Simulation summary

When Ga replacing Ge (site 5 of 5) in triclinic Ge5Si7 (space group P1) (1/10 substitution) is calculated with DFT-PBEsol (remark: doubtful: it includes the strain energy of another functional's geometry), the substitution energy E_sub is 0.5 eV. When a (1 1 0)-oriented surface of rock-salt sodium bromide (6.4-Å-thick slab) is calculated with DFT-HSE06, the theoretical band gap is 4.5 eV. Experimentally, bulk NaBr (Fm-3m) has a band gap of 7.1 eV. We ran PBE+D3(BJ) on orthorhombic Hf2ZrTiN4Br4 (space group Fmm2) and found that its arithmetic mean of the Voigt and Reuss shear moduli is 30.21 GPa, its Young's modulus (Voigt–Reuss–Hill average) is 73.25 GPa, its maximum phonon frequency at Γ (simulation cell) is 805.8 cm^-1, its energy relative to the composition-weighted average of HfZrN2Br2 and HfTiN2Br2 in their Pmm2 forms is -0.225 meV atom⁻¹ and its ν_H is 0.212. When cubic CoAg3 (space group Pm-3m) is calculated with WC (remark: doubtful: it includes the strain energy of another functional's geometry), the E_f is 0.4 eV/atom.